crystal & space group & case & method & remark & result & expt. \\
\hline
tetragonal Au$_{3}$Pt$_{3}$Mo$_{2}$ & P4mm & - & PBEsol & - & DOS within ~0.4 eV of E$_{F}$ 1.551 states/eV per atom & - \\
rhombohedral ZrHf$_{2}$CN & R3m & B atom occupying a C lattice site (B$_{\mathrm{C}}$), dopant: B, 14.3% & PBE & - & DOS within ~0.4 eV of E$_{F}$ 0.521 states/eV per atom & - \\
L10 VIr & P4/mmm & under +0.75% of biaxial strain in the (001) plane & LDA & - & DOS within ~0.4 eV of E$_{F}$ 1.065 states/eV per atom & - \\
fcc Ni & - & - & PBEsol & - & DOS within ~0.4 eV of E$_{F}$ 1.522 states/eV per atom; spin polarisation of the electronic states near the Fermi level -66.34 %; maximum spin magnetic moment on a single atom 0.636 Bohr magnetons; Drude plasma energy ħω_p averaged over directions 7.205 eV; ρ × λ (directional average) 3.906 10⁻¹⁶ Ω m² & ordered moment 0.6 μB (for Ni, reduced to saturation at 0 K), plasma energy 4.88 eV (Drude fit by eye to infrared optical constants); Ni (Fm-3m): product of resistivity and mean free path 18.3 10⁻¹⁶ Ω m² (film, 295 K, by Fuchs' model, Fuchs-Sondheimer fit of resistivity against thickness) \\
rhombohedral Si$_{4}$CGe$_{3}$ & R3m & - & r2SCAN & - & DOS within ~0.4 eV of E$_{F}$ 0.072 states/eV per atom & - \\
TaNbP2 & Cm & neutral H interstitial, 36-atom cell & PBEsol & - & DOS within ~0.4 eV of E$_{F}$ 0.213 states/eV per atom & - \\
trigonal ordered W$_{0.5}$Mo$_{0.5}$N & P3m1 & neutral N vacancy defect (Vac$_{\mathrm{N}}$) (site 2 of 4), 32-atom simulation cell & PBEsol & - & DOS within ~0.4 eV of E$_{F}$ 0.404 states/eV per atom & - \\
A15 SnV$_{3}$ & - & - & r2SCAN & doubtful & DOS within ~0.4 eV of E$_{F}$ 1.085 states/eV per atom & - \\
Si5C4Ge & Cm & neutral H interstitial, 30-atom cell & PBEsol & - & DOS within ~0.4 eV of E$_{F}$ 0.062 states/eV per atom & - \\
trigonal Si$_{3}$CGe$_{2}$ & P3m1 & neutral Si-on-C antisite (Si$_{\mathrm{C}}$), 24-atom simulation cell & GFN1-xTB (tight binding) & - & DOS within ~0.4 eV of E$_{F}$ 0.201 states/eV per atom & - \\
rhombohedral TaSiC$_{2}$ & R3m & neutral C-on-Si antisite (C$_{\mathrm{Si}}$), 28-atom simulation cell & PBEsol & - & DOS within ~0.4 eV of E$_{F}$ 0.373 states/eV per atom & - \\
tetragonal WGeSi & P4/nmm & - & PBEsol & - & DOS within ~0.4 eV of E$_{F}$ 0.202 states/eV per atom & - \\